DFT results

RPBE gives ZnMoO4 [P-1] (remark: it relaxed far from the starting structure) a formation energy of -1.74 eV per atom. As measured, it has a formation enthalpy of -1139.7 kJ/mol.
rVV10 gives tetragonal BiOBr [P4/nmm] (remark: without LO-TO splitting) a highest zone-center phonon of 434 cm⁻¹.
r²SCAN0 predicts that orthorhombic LaGaO3 [Pnma] has a static dielectric constant of 24.9. As measured, it has a static permittivity of 25 (perovskite, 298 K).
HSE06, corrected for spin-orbit coupling predicts that tetragonal CsAuCl3 perovskite [I4/mmm] has a theoretical band gap of 1.80 eV.
B3LYP predicts that Nb2CAs MAX phase has an elastic constant C33 of 377 GPa, an elastic constant C44 of 162 GPa and an elastic constant C66 of 120 GPa.
RPBE predicts that B20 CrSi has a magnetic moment of 0.33 μB per atom.
r²SCANh predicts that LiTi2O4 spinel (remark: without LO-TO splitting) has a highest zone-center phonon of 649 cm⁻¹. Experiment gives LiTi2O4 (Fd-3m) a highest zone-centre phonon of 625 cm⁻¹ (at 294 K, by Raman scattering, on a single-crystalline film).
MS2 gives C15 TaV2 [Fd-3m] a volume of 14.7 Å³ per atom. In the lab, it shows a volume of 15.29 Å³/atom (diffraction).